DFT results

With PET-MAD-S 1.6 (machine-learned potential), we obtain for La2HfZn3In6 in C2/m an average volume per atom of 23.3 Å^3/atom.

Calculations on InAuZr in No. 216 with PBEsol yield an average volume per atom of 22.0 Å^3/atom.

With HSE06, we obtain for CaHOBr in No. 186 an average volume per atom of 17.6 Å^3/atom.

With PBEsol, we obtain for Ru4V3Zr in No. 229 an average volume per atom of 14.1 Å^3/atom.

With r2SCAN+D3(BJ), we obtain for ZnAsI in No. 63 an average volume per atom of 29.2 Å^3/atom.

Calculations on Ba2HFI2 in P-4m2 with PET-MAD-S 1.6+D3(BJ) (machine-learned potential) yield an average volume per atom of 28.4 Å^3/atom.

Calculations on CsH2P in No. 8 with r2SCAN+D3(BJ) yield an average volume per atom of 21.8 Å^3/atom.

Calculations on ordered Cs0.25Rb0.75Sr0.5Ca0.5As in No. 42 (at 0.5 GPa) with optB88-vdW yield an average volume per atom of 37.2 Å^3/atom.

With PET-OMAD-S (machine-learned potential), we obtain for Ti6P in No. 162 an average volume per atom of 17.2 Å^3/atom.

Calculations on CuKTe in No. 194 with PBEsol+U yield an average volume per atom of 28.9 Å^3/atom. Measurements on CuKTe (P63/mmc) find a volume of 28.57 Å³/atom (diffraction).

With PBE0, we obtain for SnTiO4 in No. 119 an average volume per atom of 12.5 Å^3/atom.

With PBEsol, we obtain for CuAgSrSi2 in No. 22 an average volume per atom of 18.2 Å^3/atom.

With PET-OMat-S (machine-learned potential), we obtain for SnGaZnSb3 in No. 44 an average volume per atom of 32.0 Å^3/atom.

Calculations on WP2 in No. 36 (+1% biaxial strain in the (001) plane) with HISS yield an average volume per atom of 14.6 Å^3/atom. Measurements on unstrained WP2 (Cmc21) find a volume of 14.64 Å³/atom (diffraction).

With r²SCAN, we obtain for InN (+1.5% uniaxial strain along [1-100]) an average volume per atom of 15.7 Å^3/atom. Measurements on unstrained InN (P63mc) find a volume of 15.39 Å³/atom (diffraction).

With SevenNet-0 (machine-learned potential), we obtain for PtNbTa2 in No. 225 an average volume per atom of 17.3 Å^3/atom.

With PBEsol, we obtain for GaZn2CuS4 in No. 82 an average volume per atom of 18.7 Å^3/atom. Measurements on GaZn2CuS4 (I-42m) find a volume of 19.03 Å³/atom (299 K, diffraction).

With r²SCAN, we obtain for Ga2In2N3As in No. 6 an average volume per atom of 15.9 Å^3/atom.

Calculations on K3AuSe2 in R-3c with r²SCAN yield an average volume per atom of 34.9 Å^3/atom. Experiment gives it a volume of 34.49 Å³/atom (diffraction).

Calculations on ScCeSi in No. 139 (-2% biaxial strain in the (001) plane) with PBEsol yield an average volume per atom of 22.0 Å^3/atom. Experiment gives unstrained ScCeSi (I4/mmm) a volume of 24.26 Å³/atom (diffraction).

With HSE06, we obtain for OsZrSi in No. 189 an average volume per atom of 15.8 Å^3/atom.

With PET-MAD-S 1.6 (machine-learned potential), we obtain for ordered Zr0.5Ti0.5Si in No. 31 an average volume per atom of 16.3 Å^3/atom.

Calculations on HfS2 in No. 12 with r²SCAN yield an average volume per atom of 22.6 Å^3/atom.

With optPBE-vdW, we obtain for MgHfCuZn in F-43m an average volume per atom of 16.8 Å^3/atom.

Calculations on Pt3Sc4 in No. 166 with SevenNet-l3i5 (machine-learned potential) yield an average volume per atom of 20.3 Å^3/atom.

Calculations on rock-salt SrPo with r²SCAN yield an average volume per atom of 40.3 Å^3/atom. In the lab, it shows a volume of 39.23 Å³/atom (diffraction).

With PBEsol, we obtain for InK3I4 in No. 139 an average volume per atom of 42.1 Å^3/atom.

Calculations on InZrSeS in No. 160 with r²SCAN yield an average volume per atom of 24.6 Å^3/atom.

With PET-OMAD-S+D3(BJ) (machine-learned potential), we obtain for GaPdTiLi in No. 216 an average volume per atom of 13.4 Å^3/atom.

With BEEF-vdW, we obtain for AuRb3CsBr3 in No. 38 an average volume per atom of 47.2 Å^3/atom.

With LC-ωPBE, we obtain for LaYGeMoO8 in No. 82 an average volume per atom of 12.7 Å^3/atom.

With MACE-MPA-0 (machine-learned potential), we obtain for CoMn in No. 221 (+1.2% biaxial strain in the (110) plane) an average volume per atom of 12.1 Å^3/atom.